PBE+D3(BJ) gives antimony sulfoiodide (SbSI) (No. 62) (-1% (001) biaxial strain) a directionally averaged hole effective mass (harmonic mean) of 0.541 m_0, an energy relative to the unstrained structure of 0.954 meV/atom and an average in-plane normal stress (+ tensile, − compressive) of -0.516 GPa. PBE+D3(BJ) gives α-zirconium nitride chloride (No. 59) a lowest optical phonon frequency at Γ (imaginary shown as negative) of 77.64 cm^-1, a relative permittivity ε$_r$ (electronic contribution, averaged over directions) of 5.476 and a zero-frequency electronic refractive index (directional average) of 2.340. Measurements on ZrNCl (R-3m) find an electronic permittivity of 5 (in the basal plane, optical reflectivity). HSE06@PBE predicts that tungsten trioxide (WO$_3$) (No. 113) (under uniaxial strain of +1% in the [110] direction) has a computed band gap of 3.00 eV. Measurements on unstrained WO3 (P21/c) find a band gap of 2.8 eV (approximate). PBEsol predicts that IrCu2Al3 (Fmm2) (at 3 GPa) has an atomic volume of 13.4 Å³/atom.